First-principles data

PET-OMat-S (machine-learned potential) run on trigonal Zn3S2Se (P31m) finished: E_f = -0.8 eV per atom
MACE-MPA-0 (machine-learned potential) run on tetragonal Ru2CeSi2 (I4/mmm), -1% biaxial strain parallel to (100) finished: strain energy = 1.923 meV per atom, average in-plane stress (tensile positive) = -1.800 GPa
GW (G₀W₀@PBE) run on 1T-SnSSe finished: computed E_g^dir = 1.932 eV
rVV10 run on trigonal ordered WS1.5Se0.5 (P3m1) (remark: doubtful) finished: electron effective mass = 0.47 m0
rVV10 run on hexagonal GeSb2Te4 (R-3m) (remark: without LO-TO splitting) finished: highest Γ-point phonon frequency = 157 1/cm [measured: GeSb2Te4 (alloy, R-3m): highest zone-centre phonon = 172.5 cm⁻¹ (film, Raman scattering at 633 nm)]
GW (G₀W₀@PBE) run on trigonal SnRbCsF6 (P3m1) finished: computed bandgap energy = 9.3 eV
r2SCAN+rVV10 run on tetragonal FeIn2F4 (I4/mmm) finished: E_f = -1.9 eV per atom
RPBE run on PbSi4CGe4 (Imm2) (remark: doubtful) finished: density of electronic states g(E) within roughly 0.2 eV on either side of the Fermi level = 0.140 states/eV per atom
PBEsol run on cubic CoFe (Pm-3m), with the lattice vectors of BeCo finished: density of electronic states g(E) within roughly 0.2 eV on either side of the Fermi level = 1.327 states/eV per atom, average band velocity magnitude at E_F = 3.187 10⁵ m/s, DOS spin polarization near E_F = -22.46 %, largest on-site spin moment = 2.105 μB [measured: unstrained CoFe (CuZn type, Pm-3m): ordered moment = 3 μB (for Fe, ordered state)]
rVV10 run on TcNBr (P-6m2) finished: E_f = 0.4 eV per atom
MACE-MPA-0 (machine-learned potential) run on monoclinic Pt4Ni4Ge3V5 (Pm) finished: bulk modulus = 165 GPa
PBE run on Au2PbS3 (Cc), +0.5% uniaxial strain along [010] finished: electron effective mass = 0.34 m0
HSE06 run on hexagonal germanium oxide, uniaxial strain ∥ [11-20]: +0.75% finished: computed E_g^dir = 5.144 eV [measured: unstrained GeO2 (hexagonal, quartz type, P3121): band gap = 6.6 eV]
PBEsol run on Tl2AgTiF6 (Fm-3m) (remark: doubtful: the cells may be in different spin or electronic states, so their differences needn't come from the stated change) finished: mean atomic volume = 17 Å^3/atom
PBE0@PBE run on monoclinic ordered GeS0.375Se0.5Te0.125 (Pm), [001]–[010] shear strain: +1.5% finished: computed bandgap energy = 1.6 eV
PBE+D3(BJ) run on trigonal HfSSe (P3m1) finished: static dielectric constant ε_0 = 36 [measured: HfSSe (CdI2 type, P-3m1): static permittivity = 37 (in the basal plane, 298 K, from oscillator fit to reflectance, infrared reflectance)]